Simulation summary

* TaRu3 (R-3m): SCAN theoretical band-gap energy 0.00 eV
* TiRuFe2O6 (R3): MS2 theoretical band-gap energy 0.00 eV
* Ba2InVO6 (P4/mmm): HSEsol theoretical band-gap energy 0.00 eV
* CaZnSeTe (R3m): PBE0@PBE theoretical band-gap energy 3.02 eV
* V2WNb2C5 (R-3m): PBEsol theoretical band-gap energy 0.00 eV
* B2NP (P3m1): HSE06 theoretical band-gap energy 1.02 eV
* Bi2Se2Te, nanosheet, both in-plane lattice constants changed by -0.75%: HSE06@PBE theoretical band-gap energy 1.65 eV
* Al3PAs2 (I-4m2), uniaxial strain ε = -0.75% along [100]: HSE06@PBE theoretical band-gap energy 2.09 eV
* In2Ga3As5 (Imm2): r2SCAN theoretical band-gap energy 0.42 eV [measured: Ga0.6In0.4As (alloy, F-43m): band gap 0.9 eV (polycrystal, direct, n-type, extrapolated to 0 K, optical absorption)]
* cubic LaAlO3 (Pm-3m), +0.8% biaxial strain in the (001) plane: HSE06@PBE theoretical band-gap energy 5.02 eV [measured: unstrained LaAlO3 (perovskite): band gap 5.6 eV (d-state bandgap)]
* zirconium disulfide (ZrS2), nanosheet: HSE06@PBE theoretical band-gap energy 2.05 eV
* AuAlTeSe (P4/nmm): PBE theoretical band-gap energy 0.00 eV
* Ta3W2Pt5 (P4/mmm), -2.25% biaxial strain parallel to (001), zero out-of-plane strain: PBEsol theoretical band-gap energy 0.00 eV
* TaNbMoP3 (Amm2), uniaxial strain ε = -1% along [100]: r2SCAN theoretical band-gap energy 0.00 eV
* germanium dioxide (GeO2) (C2/c): HSE06@PBE theoretical band-gap energy 5.23 eV [measured: GeO2 (rutile, P42/mnm): band gap 4.68 eV (10 K, optical absorption)]
* GeSi5C6 (P3m1): HSE06@PBE theoretical band-gap energy 2.68 eV
* rock-salt lithium iodide: GW (G0W0@PBE) theoretical band-gap energy 6.08 eV [measured: optical gap 5.94 eV (lowest exciton peak)]
* β-silicon nitride, initialized in the P63 phase: PBE0@PBE theoretical band-gap energy 6.49 eV [measured: Si3N4 (amorphous): band gap 5.0 eV (approximate value)]
* Ta3Ru3Ge2Si (P-6): r2SCAN theoretical band-gap energy 0.00 eV
* In2GaAlO6 (P-6m2): PBE theoretical band-gap energy 1.61 eV
* stannite-type copper cadmium tin selenide, uniaxial strain ε = +3% along [110]: r2SCAN theoretical band-gap energy 0.00 eV [measured: unstrained Cu2CdSnSe4 (I-42m): band gap 0.89 eV]
* CaAl2Si2-type BaCd2As2: HSE06@PBE theoretical band-gap energy 0.89 eV [measured: band gap 0.73 eV (powder, photoluminescence)]
* KNaMg2As2 (P4mm), +3% biaxial strain in the (100) plane: PBE theoretical band-gap energy 0.65 eV
* tetradymite-type Sb2SeTe2 (R-3m), under biaxial strain of -1.6% in the (0001) plane: vdW-DF-C09 theoretical band-gap energy 0.00 eV [measured: unstrained Sb2SeTe2 (R-3m): band gap 0.34 eV (296 K, optical transmission)]
* cubic CaTiO3 (Pm-3m), +2% biaxial strain in the (001) plane: PBE theoretical band-gap energy 1.83 eV [measured: unstrained CaTiO3 (orthorhombic perovskite, Pnma): band gap 3.46 eV]
* RhPt (R-3m), under biaxial strain of +1.6% in the (0001) plane: PBE theoretical band-gap energy 0.00 eV
* sodium yttrium fluoride (NaYF4) (R-3m): GW (G0W0@PBE) theoretical band-gap energy 10.12 eV
* GeSb2S4, nanosheet, uniaxially strained in-plane by +2.4%, normal to a shortest lattice vector, remaining dimensions unchanged: LDA theoretical band-gap energy 0.00 eV
* germanium nitride (Ge3N4) (I-43d), under biaxial strain of -0.75% in the (111) plane: PBE0@PBE theoretical band-gap energy 4.18 eV
* Ge4S7Se (P3m1), under biaxial strain of +3% in the (0001) plane: HSE06 theoretical band-gap energy 0.77 eV
* YInN2 (C2/m), uniaxial strain ε = +1% along [100]: PBE theoretical band-gap energy 0.53 eV
* Ir2NiAgAl8 (C222): PBEsol theoretical band-gap energy 0.00 eV